Calculated properties

[r2SCAN+rVV10] AlSb (Cm): modulus of rigidity (G) = 28 GPa, Young modulus = 70 GPa [experiment: AlSb (F-43m): shear modulus = 31.9 GPa, Young's modulus = 83 GPa (polycrystal, 298 K)]
[r2SCAN+rVV10] Na2Si3B12 (P4_2/mmc): modulus of rigidity (G) = 139 GPa, Young modulus = 320 GPa
[r2SCAN+rVV10] LiWAs (F-43m): modulus of rigidity (G) = 28 GPa, Young modulus = 77 GPa
[r2SCAN meta-GGA] KNa2AlF6 (R3): modulus of rigidity (G) = 26 GPa, Young modulus = 66 GPa
[r2SCAN+U] Nd2CuSbO7 (Imma): modulus of rigidity (G) = 90 GPa, Young modulus = 230 GPa
[r2SCAN meta-GGA] scandium aluminum nitride ScAl3N4 (P6_3mc): modulus of rigidity (G) = 90.1 GPa, Young modulus = 233 GPa
[r2SCAN meta-GGA] Ba2Se7O16 (P1): modulus of rigidity (G) = 10 GPa, Young modulus = 23 GPa
[r2SCAN meta-GGA] MgWMo2N6 (R3m): modulus of rigidity (G) = 217 GPa, Young modulus = 527 GPa
[r2SCAN meta-GGA] niobium vanadium oxide NbVO5 (P4/nmm): modulus of rigidity (G) = 52 GPa, Young modulus = 127 GPa
[r2SCAN meta-GGA] Ti7N8 (Fm-3m): modulus of rigidity (G) = 200 GPa, Young modulus = 480 GPa
[r2SCAN meta-GGA] potassium cadmium vanadium sulfide K6Cd3V4S16 (I-43d): modulus of rigidity (G) = 11 GPa, Young modulus = 29 GPa
[r2SCAN meta-GGA] MgAl7 intermetallic (Fm-3m): modulus of rigidity (G) = 47 GPa, Young modulus = 118 GPa